Task: estimate the DFT (PBE) result for Ti (space group P6/mmm).
Answer: density of states within about 0.2 eV of the Fermi energy 0.965 states/eV per atom and average band velocity magnitude at EF 2.181 10⁵ m/s

Q: What does revPBE give for a neutral As vacancy (site 4 of 5) in In2Al3As5 (space group Cm) (30-atom cell) (remark: doubtful)?
A: The net spin magnetisation per cell is 0.001 Bohr magnetons and the max. atomic spin moment ms is 0.000 Bohr magnetons.

Q: What does DFT (PBEsol) give for TiReFeCo (space group P4mm) (remark: doubtful: it includes the strain energy of another functional's geometry)?
A: The formation enthalpy is 0.0 eV atom⁻¹.

Q: What does SevenNet-0 (machine-learned potential) give for the (111) surface plane of L12 LaPd3 (space group Pm-3m) (9.6 Å film)?
A: The surface energy is 0.9 J/m^2.

Q: What does optB88-vdW give for ordered Cd0.6Hg0.2Zn0.2Te (space group P1) (remark: doubtful: it includes the strain energy of another functional's geometry)?
A: The enthalpy of mixing ΔH_mix from the Cm end members Cd4ZnTe5 and Hg4ZnTe5 is 2.157 meV atom⁻¹.

Task: estimate the DFT (PBE) result for ordered PbZr0.5Ti0.5O3 (space group Pmm2).
Answer: calculated width of the largest electronic gap close to EF 2.345 eV and calculated occupied-unoccupied gap 2.345 eV

Task: estimate the rev-vdW-DF2 result for a sheet of alpha-GeSe (space group Pnma) (4 layers).
Answer: CBM depth below vacuum 3.9 eV
As measured, GeSe (Pnma) has an electron affinity of 4.27 eV (ionisation energy less the band gap).

Q: What does DFT (PBEsol) give for the (100) surface plane of ordered AgTiSi0.5Ge0.5 (space group Pmn21) (3.8 Å film)?
A: The electron work function is 4.2 eV.

Q: What does r2SCAN meta-GGA give for the (010) surface plane of Zr3WRu2Si3 (space group Amm2) (5.9 Å film)?
A: The density of states within about 0.2 eV of the Fermi energy is 0.877 states/eV per atom.

Q: What does HSE06 hybrid DFT give for InAlSbP (space group Cm)?
A: The calculated energy gap is 1.7 eV.

Q: What does PBEsol+D3(BJ) give for a neutral oxygen vacancy (next to 4 La) in La2Sn2O7 pyrochlore (44-atom cell) (remark: doubtful)?
A: The net spin magnetisation per cell is 0.330 Bohr magnetons and the max. atomic spin moment ms is 0.104 Bohr magnetons.

Task: estimate the DFT (PBE) result for Ga2NP (space group P3m1).
Answer: atomic volume 16 Å3/atom

Task: estimate the r2SCAN meta-GGA result for a neutral aluminum vacancy (site 3 of 3) in Na7Al3O8 (space group P-1) (36-atom cell).
Answer: mean radial shift ⟨Δr⟩ of the defect's first neighbours (negative if inward) 0.320 angstrom and largest displacement of a host atom 0.802 angstrom

Task: estimate the DFT (PBEsol) result for a (001) film of ZnP2 (about 14 Å thick).
Answer: unit-cell edge length a 5.027 angstrom, b 5.027 angstrom, mean NN distance 2.225 angstrom and vertical height h between the lowest and highest atoms 12.00 angstrom

Task: estimate the DFT-LDA result for the (010) surface plane of monoclinic ZrO2 (10.5 Å film) (remark: doubtful: it includes the strain energy of another functional's geometry).
Answer: surface energy 2.6 J/m^2
In the lab, ZrO2 (monoclinic, P21/c) shows a mean surface energy of 3.4 J/m² (surface enthalpy, anhydrous surface, averaged over facets, calorimetry on nanoparticles).

Task: estimate the r²SCAN+D3(BJ)-ATM result for the (010) surface of ScCu3In2O6 (space group C2/m) (14.8 Å film).
Answer: CBM depth below vacuum 3.4 eV

Task: estimate the BLYP result for ordered Nb4NiSn0.5Si0.5 (space group P422).
Answer: density of states within about 0.4 eV of the Fermi energy 0.976 states/eV per atom and enthalpy of mixing ΔH_mix from the P4/mcc end members Nb4NiSi and Nb4NiSn 26.41 meV atom⁻¹

Q: What does HSE06@PBE give for a neutral oxygen vacancy (next to 3 Mg and 3 Zn) in Mg2ZnO3 (space group P-3m1) (under +1.2% of biaxial strain in the (0001) plane ({111} on the underlying cubic axes), 24-atom cell)?
A: The calculated width of the largest electronic gap close to EF is 2.981 eV and the calculated occupied-unoccupied gap is 2.981 eV.

Task: estimate the DFT (PBE) result for La3Sn7 (space group Cmmm).
Answer: density of states within about 0.4 eV of the Fermi energy 0.541 states/eV per atom

Q: What does DFT (PBE) give for the (11-20) surface plane of Mg3SSe2 (space group P3m1) (8.3 Å film)?
A: The surface energy is 0.5 J/m^2.

Q: What does RPBE give for chlorine incorporated on the oxygen sublattice (next to 1 Cd, 1 Mg and 4 Zn) in ordered Mg0.5Cd0.25Zn0.25O (space group P4mm) (1 in 16) (remark: doubtful: it includes the strain energy of another functional's geometry)?
A: The substitutional energy is 3.1 eV.

Task: estimate the DFT (PBEsol) result for the (10-10) surface plane of wurtzite GaAs (space group P63mc) (10.4 Å film).
Answer: CBM depth below vacuum 4.0 eV
As measured, GaAs (F-43m) has an electron affinity of 4.06 eV.

Task: estimate the HSE06@PBE result for a sheet of In4TeSeS2 (space group Cm) (1 layer) (remark: doubtful).
Answer: E_vac − E_VBM 6.0 eV

Task: estimate the SevenNet-0 (machine-learned potential) result for phosphorus incorporated on the bromine sublattice in a sheet of ordered YCI0.5Br0.5 (1 in 4).
Answer: substitutional energy 3.1 eV

Q: What does r²SCAN+D4 give for In4Al3GaS4Se4 (space group Pm) (remark: doubtful)?
A: The average electron effective mass is 0.61 m_e.

Task: estimate the r2SCAN meta-GGA result for chalcopyrite CuAlS2 (space group I-42d).
Answer: static dielectric constant 8
When it is measured, the static permittivity is 7.

Q: What does DFT-LDA give for a (110) film of SiS2 (about 10 Å thick, with Se for the outermost S)?
A: The CBM depth below vacuum is 4.1 eV.

Q: What does DFT (PBE) give for a neutral Li interstitial in WNbS2Se2 (space group P3m1) (24-atom cell, from the pure elements) (remark: doubtful: it includes the strain energy of another functional's geometry)?
A: The E_f is -1.7 eV.

Q: What does DFT (PBE) give for the (100) surface plane of IrNiSi2 (space group Pmn21) (7.0 Å film)?
A: The electron work function is 4.9 eV.

Q: What does DFT (PBE) give for a (110) film of ZrSnS4 (about 8 Å thick ({100} on the underlying cubic axes), with Se for the outermost S)?
A: The E_vac − E_VBM is 5.8 eV.

Task: estimate the DFT (PBEsol) result for CdO (space group Fm-3m).
Answer: atomic volume 13 Å3/atom
In the lab, it shows a volume of 12.94 Å³/atom (diffraction).

Task: estimate the r2SCAN meta-GGA result for ordered Zr0.5Ti0.5O2 (space group Pmmm).
Answer: volumetric mass density 4.794 g/cm^3, mean NN distance 2.009 angstrom, unit-cell edge length a 3.126 angstrom, b 6.689 angstrom, unit-cell edge length c 6.729 angstrom and average bond length from Zr to its 6 closest atoms 2.070 angstrom
When Zr0.5Ti0.5O2 (orthorhombic, Pbcn) is measured, the density is 5.15 g/cm³ (theoretical density from unit cell).